WC gives BaMgAu (P4/nmm) a density of states within about 0.2 eV of the Fermi level of 0.713 states/eV per atom.

HSE06 gives tin replacing platinum in A15 Cr3Pt (Pm-3n) (Sn doping level: 12.5%) a density of states within about 0.4 eV of the Fermi level of 0.813 states/eV per atom.

r2SCAN gives LaSc3Al4O12 (Im-3m) a formation energy of -3.32 eV per atom.

r2SCAN predicts that HfNi6Zn (P-6m2) has a transverse speed of sound in a polycrystal of 2.390 km/s and an elastic Debye temperature of 351.0 K.

rVV10 predicts that a 2D sheet of ordered W0.5Mo0.5SSe (C2/m) (1 layer thick) has a formation energy of -0.63 eV per atom.

HSE06 gives a (100) surface slab of Ta4Ga2C (ca. 7 Å thick, in the ordered crystal's own setting, outermost Ta sites occupied by Ti) a calculated band gap of 0.00 eV.

r2SCAN+rVV10 gives a (010)-oriented surface of ordered In0.5Ga0.5S (P21/m) (7.3 Å thin film) a surface energy of 0.38 J/m².

HSE03 predicts that the (110) surface of Sc2RuSn (P4/mmm) (6.8 Å film) has a calculated band gap of 0.00 eV.

r2SCAN+rVV10 predicts that a neutral lithium monovacancy in LiScPb2O6 (R3) (40 atoms per supercell) has a net spin moment of the cell of 1 μB and a largest spin moment on one atom of 0.195 μB.

mBEEF gives cadmium replacing aluminum (4-fold site) in La2CuZn4Al3 (P-4m2) (Cd doping level: 16.7%) a density of states within about 0.4 eV of the Fermi level of 0.495 states/eV per atom.

AM05 gives a neutral tin monovacancy in Zr4GaSnN2 (P-6m2) (32-atom host supercell, chemical potentials taken from the elemental phases) (remark: doubtful: it includes the strain energy of another functional's geometry) a formation energy of 2.56 eV.

PBEsol predicts that Sn substituting for In (8-fold site) in InAlAs2 (Amm2) (1 in 12) has a substitution energy of 0.06 eV.

MS1 gives a neutral carbon monovacancy (next to 3 Si and 1 Sn) in ordered Sn0.5Si3Ge2.5C (P1) (28 atoms per supercell) a density of states within about 0.4 eV of the Fermi level of 0.181 states/eV per atom.

HSEsol gives a (11-20)-oriented surface of SrMg2F6 (P-31m) (5.2 Å thin film) a calculated band gap of 8.34 eV.

r2SCAN predicts that a neutral scandium monovacancy in Ba3Sc2NbO9 (P-3m1) (30 atoms per supercell) has a mean outward shift of the defect site's first shell of neighbours of 0.123 Å and a largest shift of a host atom of 0.209 Å.

r2SCAN predicts that L12 UAl3 (remark: not the ground state) has a calculated band gap of 0.00 eV. In the lab, UAl3 (Pm-3m) shows a band gap of 0 eV (a metal, no gap).

r2SCAN predicts that a neutral Cd vacancy (site 2 of 4) in Cd4Hg3S6Se (R3m) (42-atom cell, from the pure elements) has a formation energy of 4.38 eV.

vdW-DF3-opt2 gives gold replacing platinum in Ca3Pt2Ga4 (C2/m) (1 of 6 replaced) (remark: doubtful: it includes the strain energy of another functional's geometry) a substitution energy of 0.55 eV.

PBEsol predicts that Lu substituting for Sc in ScNi2Al2 (P4/nmm) (1 in 8) has a substitution energy of -0.15 eV.

HSE06 predicts that TiZrO (P3m1) has a volume of 13.9 Å³ per atom.

HSE06 gives a (001)-oriented surface of CaCo4Sn6 (I-42m) (13.9 Å thin film) a calculated band gap of 0.00 eV.

r2SCAN gives a (11-20)-oriented surface of NiAs-type MgTe (P63/mmc) (10.5 Å thin film) an ionization energy of 5.61 eV.

LDA gives a (11-20)-oriented surface of SrAl (R-3m) (4.5 Å thin film) a density of states within about 0.2 eV of the Fermi level of 1.134 states/eV per atom.

rev-vdW-DF2 predicts that C substituting for N (site 1 of 7) in Hf3Ti4N7 (I4mm) (14.3% C) has a density of states within about 0.4 eV of the Fermi level of 0.349 states/eV per atom.

PET-OMAD-S (machine-learned potential) gives the (110) surface of V3Al (Fm-3m) (6.4 Å film) a surface energy of 2.30 J/m².

r2SCAN+SOC gives HfAu5 (C2/m) a calculated band gap of 0.00 eV.

r2SCAN+rVV10 predicts that the (11-20) surface of V3CoNi2Si3 (P3m1) (3.7 Å film) (remark: doubtful: the run may have ended in a false, metastable or unconverged electronic or spin state) has a density of states within about 0.2 eV of the Fermi level of 0.653 states/eV per atom, a spin polarisation near the Fermi level of 37.87 % and a largest spin moment on one atom of 2.196 μB.

LDA predicts that Ga3Al10Zn2P6As9 (Cm) (dopants on mutually distant sites) has a calculated widest gap near the Fermi level of 1.286 eV and a calculated gap between filled and empty levels of 0.000 eV.

HSE06 predicts that Na5NpO6 (C2/m) has a calculated widest gap near the Fermi level of 3.303 eV and a calculated gap between filled and empty levels of 3.303 eV.

r2SCAN gives neutral antisite nickel on the cobalt sublattice in NbCo4Ni (F-43m) (24-atom host supercell, chemical potentials taken from the elemental phases) a formation energy of -0.08 eV.

r2SCAN gives TaAu2Cu (P4/mmm) a density of states within about 0.4 eV of the Fermi level of 0.513 states/eV per atom.

r2SCAN predicts that a (100)-oriented surface of AuAsO3 (C2/m) (7.3 Å thin film) has an electron affinity of 5.66 eV.